Within DFT-PBEsol, ZrCdMg2 (P4/mmm, tetragonal) is found to have a density of 5.032 g/cm³, a mean distance to the nearest neighbour of 3.052 Å, a lattice constant a of 4.317 Å, a lattice constant c of 4.467 Å and a mean distance from the Zr site to its 12 nearest neighbours of 3.088 Å.
Cu4Ca2SiGeS8 (Amm2, orthorhombic) was studied in DFT (r2SCAN), where its density equals 3.604 g/cm³, its mean distance to the nearest neighbour equals 2.275 Å, its lattice constant a equals 8.282 Å, its lattice constant b equals 8.435 Å, its lattice constant c equals 9.121 Å and its mean distance from the Ca site to its 4 nearest neighbours equals 2.760 Å.
Within DFT (r2SCAN), CaPd3Ge (Imma, orthorhombic) is found to have a density of 7.752 g/cm³, a mean distance to the nearest neighbour of 2.563 Å, a lattice constant a of 5.501 Å, a lattice constant b of 7.939 Å, a lattice constant c of 8.475 Å and a mean distance from the Ca site to its 15 nearest neighbours of 3.227 Å.
YLuCu2Si2 (P-6m2, hexagonal) was studied in DFT-PBEsol, where its density equals 7.085 g/cm³, its mean distance to the nearest neighbour equals 2.557 Å, its lattice constant a equals 4.085 Å, its lattice constant c equals 14.50 Å and its mean distance from the Y site to its 12 nearest neighbours equals 3.018 Å.
Within DFT (r2SCAN), Ba2TaSnO6 (P4/mmm) is found to have a density of 7.668 g/cm³, a mean distance to the nearest neighbour of 2.212 Å, a lattice constant a of 4.153 Å, a lattice constant c of 8.417 Å and a mean distance from the Ta site to its 6 nearest neighbours of 2.037 Å.
Within DFT (r2SCAN), B27 iron monoboride is found to have a density of 6.791 g/cm³, a mean distance to the nearest neighbour of 1.956 Å, a lattice constant a of 5.488 Å, a lattice constant b of 2.918 Å, a lattice constant c of 4.071 Å and a mean distance from the Fe site to its 6 nearest neighbours of 2.159 Å. As measured, it has a density of 6.7 g/cm³ (orthorhombic) and a = 5.501, b = 2.948, c = 4.06 Å (powder X-ray diffraction, on the paper's own axes).
BaPb3O4 (Cmmm, orthorhombic) was studied in DFT (r2SCAN), where its density equals 9.182 g/cm³, its mean distance to the nearest neighbour equals 2.640 Å, its lattice constant a equals 7.489 Å, its lattice constant b equals 10.58 Å, its lattice constant c equals 3.755 Å and its mean distance from the Pb site to its 6 nearest neighbours equals 2.645 Å.
Within DFT (r2SCAN), Ir5Ni (P4/mmm, tetragonal) is found to have a density of 20.62 g/cm³, a mean distance to the nearest neighbour of 2.645 Å, a lattice constant a of 2.715 Å, a lattice constant c of 11.14 Å and a mean distance from the Ni site to its 12 nearest neighbours of 2.626 Å.